Calculated properties

With HSE, we obtain for Gd4O4Se3 (Amm2) a calculated bandgap energy of 2.1 eV. When Gd4O4Se3 (C2/m) is measured, the band gap is 1.46 eV (powder, diffuse reflectance).
With DD-RSH-CAM with spin-orbit coupling, we obtain for inverse spinel MgIn2O4 (Imma) a calculated bandgap energy of 4.3 eV.
Calculations on CaY2BeO5 (Pna21) with PBE0 yield a calculated bandgap energy of 6.5 eV.
Calculations on Sr3Al2Ge2 (Immm) with r²SCAN yield a calculated bandgap energy of 0.0 eV.
Calculations on HfZr2C2 (Fddd) with r²SCAN yield a calculated bandgap energy of 0.0 eV.
Calculations on SrYScTe4 (Pnma) with HSE yield a calculated bandgap energy of 1.3 eV.
Calculations on K3LaTe2O9 (P63/mmc) with HSE yield a calculated bandgap energy of 4.8 eV.
With HSE, we obtain for La2SnTe (R-3m) a calculated bandgap energy of 0.0 eV.
Calculations on Sb2Si2Te5 (P-3m1) with HSE yield a calculated bandgap energy of 0.3 eV. In the lab, Sb2Si2Te5 (phase not stated) shows a band gap of 0.62 eV (polycrystal).
Calculations on Gd3InO6 (R-3) with HSE yield a calculated bandgap energy of 5.0 eV.
With HSE, we obtain for CsBeSbSe3 (P21/c) a calculated bandgap energy of 2.9 eV.
With r2SCAN+rVV10, we obtain for Na2(O2)Br (C2/c) a calculated bandgap energy of 0.8 eV.
Calculations on HgCdTeSe (I2_12_12_1) with G0W0 with spin-orbit coupling yield a calculated bandgap energy of 0.4 eV.
With evGW0, we obtain for wurtzite-derived ZnSiN2 a calculated bandgap energy of 5.5 eV.
With HSE, we obtain for GeSb2O5 (Cmc2_1) a calculated bandgap energy of 3.6 eV.
Calculations on ZrVSi (P4/nmm) with r²SCAN yield a calculated bandgap energy of 0.0 eV.
Calculations on BaCo2(AsO4)2 (R-3) with r2SCAN+U yield a calculated bandgap energy of 3.0 eV.
Calculations on LaThN2 (R-3m) with optB86b-vdW yield a calculated bandgap energy of 0.0 eV.
Calculations on LaGaTe2 (P2_1/m) (start: r²SCAN) with GW (G₀W₀@r2SCAN) yield a calculated bandgap energy of 1.6 eV.
With r2SCANh, we obtain for HfOS (P2_13) a calculated bandgap energy of 4.0 eV.
Calculations on CsTm2Cu3Se5 (Cmcm) with HSE (remark: 4f levels left out) yield a calculated bandgap energy of 2.1 eV.
Calculations on BiMnO3 (Pnma) with r2SCAN+U yield a calculated bandgap energy of 0.4 eV. As measured, BiMnO3 (monoclinic distorted perovskite, C2/c) has a band gap of 0.9 eV (powder, soft X-ray emission and absorption).
Calculations on tetragonal BaMoO4 with HSE yield a calculated bandgap energy of 5.6 eV. In experiments on it, the optical gap is 4.3 eV (scheelite, powder, solid-state synthesis at 900 C, crystallite size 154 nm, UV-Vis absorption).
With r²SCAN, we obtain for Mg5Tl3 (Cmmm) a calculated bandgap energy of 0.0 eV.